DFT results

Formula & Symmetry & System & Functional & Remark & Result & measured \\
\hline
TlCu$_{3}$Se$_{2}$ & C2/m, #12 & - & PET-OMat-S (machine-learned potential) & - & mean atomic volume 20.0 Å^3/atom & - \\
Heusler HfCo2Sn & Fm-3m & - & HSE06 hybrid DFT & - & mean atomic volume 15.3 Å^3/atom & volume = 15.03 Å³/atom (diffraction) \\
Li$_{3}$PSe$_{4}$ & I$\bar{4}$2m, #121 & - & DFT (PBEsol) & - & calculated E$_{g}$ (direct) 1.948 eV & - \\
FrLiHgSe$_{2}$ & I$\bar{4}$m2, #119 & - & r2SCAN meta-GGA & - & a-axis length 4.440 Å; unit-cell edge length c 15.02 Å; D$_{calc}$ 6.599 g/cc; average nearest-neighbour interatomic distance 2.928 Å; mean nearest-neighbour (NN) distance of selenium for a coordination number of 4 2.698 Å & - \\
GdCuMnGe2 & I-4m2 & - & DFT (PBEsol) & - & lowest zone-centre optic mode frequency (negative when imaginary) 103.8 cm^-1 & - \\
AgAlO$_{2}$ & Pna2$_{1}$, #33 & biaxial ε$_{∥}$ = -3.6%, (001) plane & DFT (PBEsol) & without LO-TO splitting & ω$_{max}$(Γ) 848 cm^-1 & unstrained AgAlO2 (3-layer polytype, R-3m): highest zone-centre phonon = 711 cm⁻¹ (powder, Raman) \\
MgZn2S3 & Cmc21 & - & r2SCAN meta-GGA & - & E$_{form}$ -1.21 eV atom⁻¹ & - \\
Hf$_{2}$MoSiC$_{4}$ & P3m1, #156 & +2.25% strain applied along the [1$\bar{1}$00] axis & r2SCAN meta-GGA & - & lowest zone-centre optic mode frequency (negative when imaginary) 36.91 cm^-1 & - \\